Within DFT (PBEsol), a 2D form of Cr3CoS4Br4 is found to have a unit cell dimension a of 4.593 Å, a length of lattice vector b of 6.890 Å, an average nearest-neighbor distance of 2.347 Å, a vertical height h between the lowest and highest atoms of 5.567 Å, a min. Br–1NN distance of 2.407 Å and a longest Br–X distance (X = first-shell neighbor) of 2.488 Å. Within DFT (PBE), AuCuSn2 (R3) is found to have a unit cell dimension a of 7.492 Å, a lattice parameter c of 16.03 Å, a density ρ of 9.552 g/cm^3 and an average nearest-neighbor distance of 2.686 Å. Within DFT (PBEsol), Ti2TaNbSi8 (Cm) (uniaxially strained by -0.5% along [001]) is found to have a unit cell dimension a of 7.057 Å, a length of lattice vector b of 7.170 Å, a lattice parameter c of 6.966 Å, a density ρ of 5.786 g/cm^3, an average nearest-neighbor distance of 2.504 Å and a min. Si–1NN distance of 2.412 Å. Within DFT (PBE), ScCu2InO4 (P2/m) (+0.5% isotropic strain within the (001) plane) is found to have a unit cell dimension a of 5.775 Å, a length of lattice vector b of 3.319 Å, a lattice parameter c of 6.072 Å, a density ρ of 5.266 g/cm^3, an average nearest-neighbor distance of 1.929 Å and a min. In–1NN distance of 2.202 Å. Within DFT (PBEsol), MgZn2-type ScFe2 (+2% isotropic strain within the (0001) plane) is found to have a unit cell dimension a of 4.936 Å, a lattice parameter c of 7.840 Å, a density ρ of 6.290 g/cm^3, an average nearest-neighbor distance of 2.560 Å, a min. Sc–1NN distance of 2.821 Å and a longest Sc–X distance (X = first-shell neighbor) of 3.008 Å. As measured, unstrained ScFe2 (P63/mmc) has a = 4.974, c = 8.135 Å (300 K, powder XRD). monoclinic aluminum niobate (+3% isotropic strain within the (100) plane) was studied in DFT (PBE), where its unit cell dimension a equals 12.02 Å, its length of lattice vector b equals 3.909 Å, its lattice parameter c equals 6.738 Å, its density ρ equals 4.067 g/cm^3, its average nearest-neighbor distance equals 1.879 Å and its min. Al–1NN distance equals 1.861 Å. Measurements on AlNbO4 (C2/m) find a = 12.156, b = 3.735, c = 6.489 Å (X-ray powder diffraction, on the paper's own axes). Pt7NiGeSi7 (Pm) (uniaxially strained by -2.4% along [010]) was studied in DFT (PBE), where its unit cell dimension a equals 8.291 Å, its length of lattice vector b equals 3.519 Å, its lattice parameter c equals 8.293 Å, its density ρ equals 11.64 g/cm^3, its average nearest-neighbor distance equals 2.414 Å and its min. Si–1NN distance equals 2.362 Å. Tm4Mn3Al16 (P4/mmm) was studied in DFT (PBE), where its unit cell dimension a equals 6.048 Å and its lattice parameter c equals 11.26 Å.